PBE gives γ-TiCu (space group P4/nmm) an energy of formation of -0.15 eV/atom. Experimentally, it has a formation enthalpy of -19.2 kJ/mol, or -0.0995 eV/atom (powder, high-temperature calorimetry).
PBEsol predicts that BiMnO3 (bismuth manganese oxide) (space group No. 146) (remark: not the ground state) has an energy of formation of -1.46 eV/atom.
SevenNet-l3i5 (machine-learned potential) predicts that thortveitite-type In2Ge2O7 (space group No. 12) has an energy of formation of -1.63 eV/atom.
PET-OMat-S (machine-learned potential) predicts that BaIn2Si2 (barium indium silicide) (space group No. 99) has an energy of formation of -0.02 eV/atom.
PBEsol gives W2MoS9 (tungsten molybdenum sulfide) (space group No. 65) an energy of formation of -0.06 eV/atom.
MACE-MPA-0 (machine-learned potential) predicts that FeCo3 intermetallic (space group No. 123) (remark: doubtful: it relaxed to a cell whose proportions differ from the given one's by over 8%) has an energy of formation of 0.03 eV/atom.
WC predicts that V3Mn3Sn2 intermetallic (space group No. 38) (remark: doubtful: it includes the strain energy of another functional's geometry) has an energy of formation of 0.00 eV/atom.
PET-OMat-S (machine-learned potential) predicts that ScZrCo2In intermetallic (space group No. 65) has an energy of formation of -0.34 eV/atom.
PET-MAD-S 1.6 (machine-learned potential) gives InGaAlSb3 (indium gallium aluminum antimonide) (space group No. 156) an energy of formation of -0.23 eV/atom.
r2SCAN predicts that In2NAs (space group No. 8) has an energy of formation of -0.07 eV/atom.
SevenNet-l3i5 (machine-learned potential) gives KO3 (potassium oxide) (space group No. 140) an energy of formation of -0.65 eV/atom. When it is measured, the formation enthalpy is -62.2 kcal/mol, or -0.674 eV/atom (298 K).
WC gives ordered KCd0.5Zn0.5Bi (space group No. 187) an energy of formation of -0.23 eV/atom.
revPBE predicts that In2AlN3 (indium aluminum nitride) (space group No. 8) (remark: doubtful: it includes the strain energy of another functional's geometry) has an energy of formation of -0.29 eV/atom.
PBE gives Fe3CoNi8 intermetallic (space group No. 47) (remark: doubtful: it includes the strain energy of another functional's geometry) an energy of formation of -0.06 eV/atom.
SCAN predicts that Hf4S5TeSe2 (space group Cm) (remark: doubtful: it includes the strain energy of another functional's geometry) has an energy of formation of -1.57 eV/atom.
PBEsol+D3(BJ) predicts that Al3AsBi2 (space group No. 156) has an energy of formation of 0.06 eV/atom.
PET-OMat-S (machine-learned potential) gives Li6InAuS4 (space group R-3) an energy of formation of -0.88 eV/atom.
PBE predicts that fluorite TiO2 (space group Fm-3m) has an energy of formation of -2.75 eV/atom. In experiments on TiO2 (phase not stated), the formation enthalpy is -944 kJ/mol (298 K).
PBE gives ZrTa2Ge3 (zirconium tantalum germanide) (space group No. 164) (remark: doubtful: it includes the strain energy of another functional's geometry) an energy of formation of -0.17 eV/atom.
LDA predicts that Zr4Cr3N7 (zirconium chromium nitride) (space group No. 12) (remark: doubtful: it includes the strain energy of another functional's geometry) has an energy of formation of -1.58 eV/atom.
PW91 predicts that Pd3Au3Sn2 intermetallic (space group No. 166) (remark: doubtful: it includes the strain energy of another functional's geometry) has an energy of formation of -0.24 eV/atom.
PBE+D3(BJ) gives VTiSSe3 (space group Pm) an energy of formation of -0.96 eV/atom.
SevenNet-l3i5 (machine-learned potential) predicts that CuGaF4 (copper gallium fluoride) (space group No. 65) has an energy of formation of -2.05 eV/atom.
LDA gives Ga5InAsSb5 (space group No. 25) an energy of formation of -0.15 eV/atom.
PBEsol predicts that ordered MgS0.25Se0.25Te0.5 (space group No. 8) has an energy of formation of -1.03 eV/atom.
PBEsol gives BaPbSn2O6 (barium lead tin oxide) (space group No. 38) (remark: doubtful: it includes the strain energy of another functional's geometry) an energy of formation of -1.86 eV/atom.
PBEsol predicts that LaCu2Si (space group R-3m) has an energy of formation of -0.42 eV/atom.
PET-MAD-S 1.6 (machine-learned potential) predicts that HfSeTe (space group No. 8) (Cm order with 54% unlike pairs) (remark: doubtful: it includes the strain energy of another functional's geometry) has an energy of formation of -1.25 eV/atom.
MACE-MPA-0 (machine-learned potential) gives W3MoSe8 (space group P-6m2) (remark: doubtful: it includes the strain energy of another functional's geometry) an energy of formation of -0.56 eV/atom.
SCAN gives Pb2HfSnO6 (lead hafnium tin oxide) (space group No. 123) (remark: doubtful: it includes the strain energy of another functional's geometry) an energy of formation of -2.17 eV/atom.
rev-vdW-DF2 gives ordered Hf0.4Zr0.2Ti0.4N (space group No. 8) (remark: doubtful: it includes the strain energy of another functional's geometry) an energy of formation of -1.91 eV/atom.
PBEsol predicts that ScBN2 (space group No. 156) has an energy of formation of -0.82 eV/atom.